ordered CuTa0.5Nb0.5Se2 in #156 by HSE06 → calculated band-gap energy 0.2 eV
marcasite-type OsP2 in #58 by HSE06 → calculated minimum direct energy gap 1.81 eV
Gd5Ga3 in #140 by r²SCAN → magnetic moment per atom 0.0 Bohr magnetons per atom
LaAu3Sb2 in #129 by r²SCAN → shear modulus 26 GPa, elastic modulus 70 GPa
CsPd2Sb2 in #12 by r2SCAN+rVV10 → magnetic moment per atom 0.0 Bohr magnetons per atom
SrInGaO4 in #62, compare: mixture by LDA → volume V calculated within the local density approximation (LDA) 14.38 Å³/atom, E_form calculated within the LDA -2.391 eV per atom
LiNb4S8 in #160 by r²SCAN → E_form -1.3 eV per atom
CoB in #62, compare: elements by GGA-PBEsol → GGA-PBEsol atomic volume 7.52 Å³/atom, formation energy calculated with the PBEsol functional -0.481 eV per atom [experiment: volume 7.86 Å³/atom (diffraction)]
CsBrF6 in #148 by HSE06 → calculated band-gap energy 5.2 eV
cubic perovskite LiEuH3 by r2SCAN+rVV10 → magnetic moment per atom 1.4 Bohr magnetons per atom
Ca4Bi2Se2S5 in R-3m by r²SCAN → magnetic moment per atom 0.0 Bohr magnetons per atom
Na2MgMnSe4 in C2/m by r²SCAN → maximum local magnetic moment 3.49 μB, magnetic polarization J 0.20 T, Fermi-level spin polarization magnitude 78 %, energetic preference for ferromagnetism over the lowest-lying alternative ordering 5.7 meV per magnetic atom
B2 NiIn by r²SCAN → calculated band-gap energy 0.0 eV
Gd2Mg3Tl3 in #69 by LDA → V/N 24 Å³/atom
KTe3 in #63 by rev-vdW-DF2 → density 4.79 g/cm3, energy relative to competing phases 76 meV atom⁻¹, total DOS at the Fermi energy 0.45 per eV per atom
LiAgRuF6 in #15 by r²SCAN → calculated minimum direct energy gap 0.65 eV
La3Ac3Sb2Se6 in R3 by r2SCAN+rVV10 → magnetic moment per atom 0.0 Bohr magnetons per atom
CdCoMnSe4 in Imma by r²SCAN → density 5.93 g/cm3, energy relative to competing phases 85 meV atom⁻¹, cohesion energy 3.28 eV per atom, total DOS at the Fermi energy 0.17 per eV per atom
Tl3TaSe4 in I-43m by PBEsol, at 300 K with vibrations → atomic volume at 300 K with phonon contributions (PBEsol) 30.52 Å³/atom
K2Fe3As4 in #72 by r²SCAN → E_form -0.3 eV per atom
NaLaTc2O6 in #31 by r²SCAN → maximum local magnetic moment 1.48 μB, magnetic polarization J 0.00 T, energetic preference for ferromagnetism over the lowest-lying alternative ordering -300 meV per magnetic atom
Na2H(OH) in #62 by GGA-PBE → V/N 13 Å³/atom
CrVO4 in #13 by r2SCAN+U → maximum local magnetic moment 2.34 μB, magnetic polarization J 0.00 T, energetic preference for ferromagnetism over the lowest-lying alternative ordering -4 meV per magnetic atom [experiment: CrVO4 (Cmcm): ordered moment 2.1 μB (for Cr, 4.2 K)]
CsCu2As in #141 by HSE06 → V/N 30 Å³/atom
BaCaF4 in Pnma by r²SCAN → magnetic moment per atom 0.0 Bohr magnetons per atom
Ba2GdBiO6 in #148 by r²SCAN → E_form -2.6 eV per atom
Zr3Mn2Si3 in Cmcm by r²SCAN → V/N 17 Å³/atom
Li5AgS3 in #44 by r2SCANh → calculated minimum direct energy gap 3.69 eV, density 2.73 g/cm3, energy relative to competing phases 13 meV atom⁻¹
ZrTiO4 in P2/c by r2SCAN+rVV10 → calculated minimum direct energy gap 3.80 eV [experiment: ZrTiO4 (alloy, Pbcn): band gap 3.65 eV (diffuse reflectance at room temperature)]
AgTe2I in #14 by r2SCAN+rVV10 → V/N 34 Å³/atom
BeHCl in Cmc21 by HSE06 → calculated band-gap energy 6.8 eV
Cs3Cr2H3F6 in #156 by r2SCAN+rVV10 → calculated minimum direct energy gap 3.53 eV